DFT results

Mn₂Sr₅Na₄Te₉ (#139) by r2SCAN => mass density 4.43 g/cm^3, decomposition energy (negative if stable) 32 meV atom⁻¹, cohesive energy 3.48 eV atom⁻¹
CoNi4Ga6 (P4/mmm) by r2SCAN => calculated Eg 0.00 eV
CrLuSe₃ (#161) by r2SCAN+rVV10 => largest site-resolved magnetic moment 2.95 Bohr magnetons, spontaneous magnetization 0.30 T, energy of the lowest non-ferromagnetic order relative to the ferromagnetic state 12 meV per magnetic atom
LiAgAl2S4 (Pc) by r2SCAN => magnetic moment per atom 0.00 μB per atom
argentic fluoride (#64) by r2SCANh => mean atomic volume 13.8 Å³/atom; vs experiment: AgF2 (Pbca): volume 13.80 Å³/atom (diffraction)
Ti2TaTc (P4mm) by r2SCAN+rVV10 => mean atomic volume 16.4 Å³/atom
ZnMgBaSb₂ (#119) by HSE06 => calculated minimum direct energy gap 0.89 eV
VKRb₂Cl₅ (#123) by r2SCAN+rVV10 => mean atomic volume 29.1 Å³/atom
SnCoF₄ (#15) by r2SCAN+U => mean atomic volume 13.4 Å³/atom
SrCa2H4Te (R3m) by r2SCAN => mass density 3.18 g/cm^3, cohesive energy 3.09 eV atom⁻¹
FeMn₃Lu₂ (#166) by r2SCAN => mean atomic volume 17.9 Å³/atom
UPt2 (I4/mmm) by r2SCAN => magnetic moment per atom 0.00 μB per atom